Computed values

- In3GaSe4 in P3m1: DFT-r2SCAN G 12 GPa, Young modulus 29 GPa
- La3SrKTe10 in #107: r²SCAN, from the optical spectrum plasma frequency ωp of the free electrons 4.90 eV
- CsSiAsTe in #186, temperature: 300: DFT-HSE06 phonon thermal conductivity in the direction of highest conductivity at 300 K from HSE06 Boltzmann transport calculations 1.67 W m-1 K-1, mean phonon thermal conductivity κph at 300 K for isotopically pure material (Boltzmann transport, HSE06) 0.76 W m-1 K-1, 4-phonon scattering normalised by total scattering for heat-transporting modes at 300 K (phonon Boltzmann equation, HSE06 hybrid DFT) 12.6 %, κ-weighted median phonon MFP (HSE06, BTE, 300 K) 9.7 nm, lattice thermal conductivity along the a axis at 300 K from the Boltzmann transport equation with HSE06 0.25 W m-1 K-1, κL along b at 300 K (BTE, HSE06) 0.25 W m-1 K-1
- MgInSbTe in R3m: r²SCAN+rVV10 G 17 GPa, Young modulus 45 GPa
- Cd4Sb3As in Pc: r²SCAN+rVV10 enthalpy of formation -0.09 eV/atom
- IrRhP in #216: DFT-r2SCAN G 102 GPa, Young modulus 271 GPa
- Ga20Au11K in #164: r²SCAN+rVV10 crystal density 9.52 g/cm3, E_hull (compound itself excluded from the hull) 30 meV per atom, cohesive energy 3.44 eV/atom, density of states at the Fermi energy 0.26 per eV per atom
- LaNiGe3 in I4mm: DFT-r2SCAN G 51.4 GPa, Young modulus 131 GPa
- LiMg2Sc2AsS4 in C2/m: r²SCAN+rVV10 incompressibility 74 GPa
- trizinc bis(orthophosphate) in #166: DFT-PBEsol G 55 GPa, Young modulus 147 GPa
- CuZnO2 in P42/mmc: r²SCAN+U V/N 11.3 Å³ per atom
- NiO in Fm-3m, temperature: 300, mass of: Ni, mass: 24.3: Boltzmann equation in r²SCAN+U, with Ni's mass set to 24.3 (remark: without scattering by spins) Tr(κph)/3 at T = 300 K from the phonon Boltzmann equation at the r2SCAN+U level, with one atomic species assigned a different mass 79.23 W m-1 K-1, maximum directional κ_lat at T = 300 K from the phonon BTE with r²SCAN+U force constants and an artificial mass for one element 79.23 W m-1 K-1, lowest directional κL at 300 K (r2SCAN+U, phonon BTE, one element's mass altered) 79.23 W m-1 K-1, max/min anisotropy of κ_lat at 300 K from the r2SCAN+U phonon BTE with mass substitution on one element 1.00, mean lattice thermal conductivity κl at 300 K with all elements monoisotopic and one assigned a different mass (Boltzmann transport, r2SCAN with a Hubbard U) 89.61 W m-1 K-1, a-axis phonon thermal conductivity κph at T = 300 K (Boltzmann transport, r2SCAN with Hubbard U, one element's mass artificially changed) 79.23 W m-1 K-1
- Rb3Ag in P21/m: PBEsol with the coupling to phonons linear specific heat coefficient 6.04 mJ/(mol K²)
- La6Y5ScO18 in P21/c: DFT-r2SCAN incompressibility 147 GPa
- PtLi3Ge2 in #141: DFT-PBEsol G 34 GPa, Young modulus 89 GPa
- Be2GeS4 in #111: DD-r²SCANH with spin-orbit coupling calculated band gap 2.57 eV
- HgNa2GeS4 in #121: G0W0@r²SCAN G_0W_0 lifetime τe at E − E_CBM = 15 eV 0.78 fs
- CaYTe2 in Fd-3m, (100) surface: DFT-r2SCAN work function φ 2.85 eV
- Sr6GeN2Se in #31, temperature: 300: DFT-r2SCAN κL along the highest-κ direction at 300 K (r2SCAN, BTE) 1.53 W m-1 K-1, average lattice thermal conductivity κL at 300 K without isotope scattering (Boltzmann transport equation, r2SCAN) 1.41 W m-1 K-1, relative weight of four-phonon processes in the scattering of heat-conducting phonons at 300 K (r2SCAN Boltzmann transport) 10.9 %, phonon mean free path at 50% cumulative lattice thermal conductivity at 300 K (BTE, r2SCAN) 6.6 nm, phononic thermal conductivity κph parallel to the crystallographic a axis at 300 K from the BTE at the r2SCAN level 1.53 W m-1 K-1, lattice thermal cond. κ_latt ∥ b (T = 300 K, r2SCAN, Boltzmann eq.) 1.31 W m-1 K-1
- ordered Ga1.5Al1.5O4 in #8: DFT-r2SCAN incompressibility 146 GPa
- Mg3Ru3Al2B16 in P-62m: r²SCAN+rVV10 enthalpy of formation -0.26 eV/atom
- Cd2CuTlSb2S6 in #121: DFT-r2SCAN crystal density 5.07 g/cm3, E_hull (compound itself excluded from the hull) 14 meV per atom, cohesive energy 3.08 eV/atom
- Rb2PtSe2 in Immm, temperature: 600, bands: hse06, carriers: electrons, doping: 19: AMSET without the carriers' screening of phonons (r²SCAN's bands fitted to HSE06's, with spin-orbit coupling) AMSET thermopower at n = 10¹⁹ cm⁻³ and T = 600 K -493 μV/K, (S²σ)_max (n-type, T = 600 K, AMSET) 12.1 μW/(cm K²), n-type PF_max at 600 K (AMSET, best axis) 23.5 μW/(cm K²), thermoelectric power factor (PF) anisotropy ratio, best/worst axis, with electron doping optimised for the best axis (AMSET, T = 600 K) 327.9, peak dimensionless figure of merit for electron carriers at 600 K with an assumed phonon thermal conductivity κph 0.54
- Sn7Mn5 in #107: DFT-r2SCAN incompressibility 54 GPa
- IrAsTe in P213: r²SCAN+rVV10 incompressibility 158 GPa
- MgAl2SiP4 in Pc: DFT-r2SCAN incompressibility 84 GPa
- NbCuO3 in #161: DFT-HSE06 calculated smallest direct gap 1.84 eV [experiment: NbCuO3 (C2/m): smallest direct gap = 2.09 eV (powder, diffuse reflectance)]
- Bi3Ag in #166: r²SCAN+rVV10 incompressibility 61 GPa
- AlIrSi6 in #148: DFT-HSE06 calculated smallest direct gap 1.45 eV
- Ag3SbTe4 in #121: DFT-r2SCAN incompressibility 41 GPa
- TaMoAs2 in P-6m2, (10-11) surface: DFT-r2SCAN E_surf 1.73 J m⁻²
- CaCuO2 in P4/mmm: Meep, on r²SCAN+U with the gap of HSE06 wire-grid extinction ratio (ER) at λ = 365 nm 11.6 dB, TM transmittance of the wire-grid polarizer at 365 nm 79 %